Simulation summary

Formula  Symmetry  experimental value  Theory  Result
cubic perovskite BaF3Li  -  -  HSEsol  atomic volume 12.2 Å^3/atom
PrRu4P12  Im-3  bulk modulus = 207 GPa (give or take 12, at room temperature, by x-ray diffraction under pressure, on a powder)  PET-OMat, Reuss's bound at 300 K, on a structure that the potential relaxed and DFT didn't  bulk modulus 151 GPa
cubic perovskite F3KMn  -  volume = 14.68 Å³/atom (240 K, diffraction)  LAK  atomic volume 14.7 Å^3/atom
Co2Na7O6  C2/c  -  r2SCANh  local spin moment on Co 2.56 Bohr magnetons; local spin moment on O 0.25 Bohr magnetons
BeI2  I41/acd  -  MS2  computed Eg 4.65 eV
calomel (ClHg)  -  formation enthalpy = -265.22 kJ/mol for Hg2Cl2, or -0.68721 eV/atom (298 K)  revPBE+D3  formation energy per atom -0.63 eV atom⁻¹
bcc K  -  a = 5.333 Å  vdW-DF3-opt2  cell parameter a 5.170 angstrom
D019 Al3Y  -  formation enthalpy = -186 kJ/mol (give or take 0.019, at 298 K, by high-temperature Calvet calorimetry)  PBE+D3  formation energy per atom -0.45 eV atom⁻¹